First-principles data

With AM05, we obtain for the TaNbN(11-20) surface (P3m1, #156) (7.7 Å thick film) a theoretical E_gap of 0.00 eV.

With LDA, we obtain for the rutile tin(IV) oxide(100) surface (9.5 Å thick film) a theoretical E_gap of 1.59 eV. When bulk SnO2 (rutile, P42/mnm) is measured, the band gap is 3.7 eV (0 K).

With LDA, we obtain for the SnSi2CGe2(010) surface (Imm2, #44) (7.7 Å thick film) a theoretical E_gap of 0.00 eV.

With HSE06@PBE, we obtain for the RbNaClI(110) surface (P4mm, #99) (6.5 Å thick film) a theoretical E_gap of 4.98 eV.

With HSE, we obtain for In2SeS (P-3m1, #164) a theoretical E_gap of 1.35 eV.

Calculations on titanium(IV) oxide (TiO2) (P6_222, #180) with HSE yield a theoretical E_gap of 4.88 eV. Measurements on TiO2 (anatase, I41/amd) find a band gap of 3.14 eV (powder, single-beam photoacoustic spectroscopy).

Calculations on double perovskite Ca2ZnWO6 with HSE yield a theoretical E_gap of 4.43 eV.

With GGA-PBE, we obtain for Mg4Sn2SiGeN8 (P1, #1) a theoretical E_gap of 2.19 eV.